Calculated properties

Crystal & Symmetry & Method & C33 [GPa] & C44 [GPa] & C66 [GPa] & experiment \\
\hline
zinc telluride & F-43m, No. 216 & r²SCAN & 71.4 & 33.7 & 33.7 & C44 = 31.2 GPa (cubic) \\
rocksalt muriate of potash & - & BLYP & 32.3 & 6.9 & 6.9 & C44 = 6.3 GPa (NaCl type, single crystal, 298 K) \\
gadolinium ferrite perovskite & - & rVV10 & 256 & 76.6 & 99.0 & - \\
CsCl-type titanium nickelide & - & rev-vdW-DF2 & 183 & 47.4 & 47.4 & C44 = 40 GPa (B2) \\
rutile-type iron difluoride & - & GGA-PBE & 151 & 32.1 & 68.2 & C33 = 184 GPa (1.5 K) \\
rocksalt chromium(III) nitride & Fm-3m, No. 225 & r²SCAN+D4 & 625 & 162 & 162 & - \\
copper(I) chromite & R-3m, No. 166 & r²SCAN+U & 495 & 32.0 & 80.8 & C33 = 470 GPa (experimental value quoted from Aktas et al.) \\
cubic RbBH4 & F-43m & B3LYP & 25.1 & 5.2 & 5.2 & - \\
antifluorite diberyllium boride & - & revPBE+D3 & 286 & 148 & 148 & - \\
B4 zinc monoxide & - & PBE+D3 & 205 & 35.0 & 38.0 & C33 = 218 GPa (zincite, single crystal, 298 K), C44 = 42.5 GPa (at room temperature, on a single crystal), C66 = 44.3 GPa (hexagonal, class 6mm) \\
NbFeSb & F-43m & AM05 & 345 & 71.9 & 71.9 & - \\
alpha-niobium(IV) oxide & I41/a, No. 88 & PBE+D3 & 372 & 84.0 & 48.7 & C33 = 388 GPa (295 K, ultrasonic velocities), C44 = 94 GPa (low-temperature phase (distorted rutile), single crystal, low temperature), C66 = 57 GPa (low-temperature phase (distorted rutile), single crystal, low temperature) \\